Simulation summary

Q: What does SevenNet-l3i5 (machine-learned potential) give for As3Lu2Y (space group I4/mmm)?
A: The mean atomic volume is 23.8 Å^3/atom.

Q: What does r2SCAN give for BaIrO6Si (space group P312) ([0001], [11-20] shear strain component = +2.25%)?
A: The mean distance to the closest neighbouring atom is 1.905 Å, the smallest first-neighbour distance of barium is 2.648 Å and the largest Ba–ligand distance in the first coordination shell is 2.713 Å.

Q: What does PBEsol give for CHf2S (space group P6_3/mmc) (in the unit cell of Hf2CSe)?
A: The single-crystal elastic constant C33 is 285.8 GPa, the single-crystal elastic constant C44 is 120.8 GPa, the Poisson's ratio (Voigt–Reuss–Hill average) is 0.183, the longitudinal acoustic velocity (polycrystalline average) is 5.224 km s⁻¹, the transverse elastic wave velocity in the polycrystal is 3.256 km s⁻¹ and the θD from the mean sound velocity is 429.2 K.

Task: estimate the MACE-MPA-0 (machine-learned potential) result for Pb4SnSe2Te3 (space group R3m).
Answer: single-crystal elastic constant C44 30.66 GPa, Poisson's ratio (Voigt–Reuss–Hill average) 0.279, longitudinal acoustic velocity (polycrystalline average) 2.982 km s⁻¹, transverse elastic wave velocity in the polycrystal 1.651 km s⁻¹ and θD from the mean sound velocity 171.2 K

Task: estimate the r2SCAN+rVV10 result for F5Pb2Tl (space group I4/mmm).
Answer: single-crystal elastic constant C13 14.52 GPa, single-crystal elastic constant C33 45.68 GPa, single-crystal elastic constant C44 14.46 GPa and Poisson's ratio (Voigt–Reuss–Hill average) 0.288

Task: estimate the LDA result for half-Heusler TiCoAs (space group F-43m).
Answer: calculated band-gap energy 1.38 eV

Q: What does SevenNet-l3i5 (machine-learned potential) give for Au3LaLi2 (space group P4/mmm)?
A: The mean atomic volume is 19.5 Å^3/atom.

Q: What does HSE06 give for GeO4Pb2 (space group I4/mmm)?
A: The density is 9.597 g/cm³, the mean distance to the closest neighbouring atom is 2.111 Å, the length of lattice vector a is 3.853 Å, the unit-cell parameter c is 12.85 Å and the mean bond length between the Pb site and its 9 nearest neighbours is 2.699 Å.

Experiment gives NpBr3 (P63/m) a volume of 29.73 Å³/atom (diffraction).
Q: What does HSE06 give for NpBr3 (space group P63/m)?
A: The mean atomic volume is 30.4 Å^3/atom.

Q: What does PBEsol give for Ag3Ta (space group P-6m2)?
A: The single-crystal elastic constant C13 is 85.25 GPa, the single-crystal elastic constant C33 is 225.4 GPa, the single-crystal elastic constant C44 is 34.72 GPa, the Poisson's ratio (Voigt–Reuss–Hill average) is 0.365, the longitudinal acoustic velocity (polycrystalline average) is 3.996 km s⁻¹ and the transverse elastic wave velocity in the polycrystal is 1.843 km s⁻¹.

Task: estimate the PET-OMat-S (machine-learned potential) result for Gd3In5O12 (space group Ia-3d).
Answer: longitudinal acoustic velocity (polycrystalline average) 5.150 km s⁻¹, transverse elastic wave velocity in the polycrystal 2.655 km s⁻¹ and θD from the mean sound velocity 363.4 K

Q: What does r2SCAN+rVV10 give for Hf2InV (space group P4/mmm)?
A: The ΔEf is -0.13 eV atom⁻¹.

Task: estimate the r2SCAN result for CrNi6Y (space group P4/mmm).
Answer: electronic density of states near the Fermi level (within about 0.2 eV) 0.877 states/eV per atom, spin polarization near the Fermi level 81.29 %, maximum atom-resolved spin moment 2.502 Bohr magnetons and orbital magnetic moment μL of the most magnetic species -0.004 Bohr magnetons

Task: estimate the vdW-DF-cx result for AlF6Tl (space group R-3).
Answer: lowest zone-center optical phonon frequency (negative if imaginary) 119.8 cm-1

Q: What does evGW0@r2SCAN give for Bi2CuLiO2S2 (space group P-4m2)?
A: The calculated band-gap energy is 1.42 eV.

Q: What does PBEsol give for CuInSbTe4 (space group Imma)?
A: The bulk modulus is 53 GPa.